Computed values

According to GGA-PBE, Cd1 S1 Se1 Zn1 (P3m1, #156) (sheared by +2.25% between the [0001] and [11-20] axes) has a mean NN distance of 2.485 Å, a shortest Se–X distance (X in the first shell) of 2.477 Å and a longest Se–neighbour distance in the first coordination sphere of 2.622 Å.

According to r²SCAN, TiNbAlC (P-3m1) (P-3m1 order with 0% unlike pairs) has a volume of 14.2 Å³/atom.

According to PET-OMat-S (machine-learned potential), As1 I1 Nb1 (Cm, #8) has a volume of 27.4 Å³/atom.

According to GGA-PBE, As1 In2 P1 (P-4m2, #115) (at 1 GPa) has a volume of 27.7 Å³/atom.

According to GGA-PBEsol, a two-dimensional crystal of Ga1 In3 S4 (both in-plane lattice constants changed by -1%) has an electron effective mass of 0.25 m_e.

According to GFN1-xTB (tight binding), C3 Si2 (R3m, #160) has a volume of 10.4 Å³/atom.

At the RPBE level, Nb2 O8 Ti1 Zr1 (P-42m, #111) shows a theoretical bandgap energy of 0.00 eV.

At the MACE-MPA-0 (machine-learned potential) level, alpha-NiS (P63/mmc) (+3.6% biaxial strain in the (0001) plane, other dimensions held) (remark: without LO-TO splitting) shows a highest-frequency Γ mode without LO–TO splitting of 239 1/cm. Experimentally, unstrained NiS (R3m) has a highest zone-centre phonon of 370 cm⁻¹ (Raman).

According to r²SCAN, MgCdZn4O6 (P2/m) has a formation energy per atom of -1.71 eV per atom.

At the GGA-PBE level, Ag1 In2 P7 V1 (P2_1/m, #11) shows a formation energy per atom of -0.02 eV per atom.

At the rev-vdW-DF2 level, WMo3Te8 (Imm2) (-0.5% biaxial strain in the (010) plane) (remark: doubtful) shows a hole conductivity effective mass (directional harmonic mean) of 0.660 m_e.

At the GW (G₀W₀@PBE) level, TiOsTe (F-43m) shows a theoretical smallest direct gap of 0.669 eV.

According to MACE-MPA-0 (machine-learned potential), Ba2 Mn2 O1 Sb2 (P6_3/mmc, #194) (biaxially strained by +2% in the (0001) plane) has a strain energy Es of 5.797 meV atom⁻¹ and an average in-plane normal stress (+ tensile, − compressive) of 1.593 GPa.

At the PET-OMat-S (machine-learned potential) level, Al3 As2 P1 (I-4m2, #119) (under uniaxial strain of -1.5% in the [100] direction) shows a volume of 22.4 Å³/atom.

According to DFT-LDA, Cs4 O6 Te1 W1 (P3, #143) has a volume of 25.0 Å³/atom.

According to GGA-PBEsol, Al5 As4 In1 P2 (Pmm2, #25) has a length of lattice vector a of 4.011 Å, a b of 4.019 Å, a lattice parameter c of 17.03 Å, a density of 3.698 g/cm³, a mean NN distance of 2.438 Å and a shortest In–X distance (X in the first shell) of 2.529 Å.